DFT results

Ti3SnO8 (Immm) / DD-r2SCANH with spin-orbit coupling / calculated band gap 3.74 eV
YSc3O6 (No. 206) / DD-r2SCANH with spin-orbit coupling / calculated band gap 6.44 eV
PdSeS (P212121) / hybrid DFT (HSE06) / calculated band gap 0.81 eV; vs experiment: PdSeS (PdS2 type): band gap = 0.65 eV
Cs2AgSbCl6 double perovskite (Fm-3m) / hybrid DFT (HSE06) / calculated band gap 2.17 eV
scheelite-type lithium samarium molybdate (No. 82) / hybrid DFT (HSE06) (remark: 4f levels left out) / calculated band gap 4.76 eV
inverse spinel NFO (No. 74) / hybrid DFT (HSE06) / calculated band gap 2.54 eV
β-GaS (P63/mmc) / hybrid DFT (HSE06) / calculated band gap 2.43 eV; vs experiment: band gap = 2.52 eV (layered hexagonal, photoconductivity spectroscopy)
K2Dy4Cu4S9 (C2/m) / hybrid DFT (HSE06) (remark: 4f levels left out) / calculated band gap 1.73 eV
CsHS3 (No. 4) / DD-RSH-CAM with spin-orbit coupling / calculated band gap 4.07 eV
Bi2Si3O9 (No. 176) / hybrid DFT (HSE06) / calculated band gap 5.03 eV
MgSb4Te7 (No. 164) / r2SCAN+rVV10 / calculated band gap 0.43 eV
KNdW2O8 (C2/m) / hybrid DFT (HSE06) (remark: 4f levels left out) / calculated band gap 5.23 eV
Ba3ZnON2 (No. 123), start: r²SCAN / GW (G0W0@r2SCAN) / calculated band gap 1.49 eV
Cs2S3 (Cmc21) / hybrid DFT (HSE06) / calculated band gap 2.42 eV
Ra4Hf3TiO12 (P4/mmm) / G0W0 with spin-orbit coupling / calculated band gap 3.42 eV
Cu2CdSnTe2Se2 (No. 42) / hybrid DFT (HSE06) / calculated band gap 0.49 eV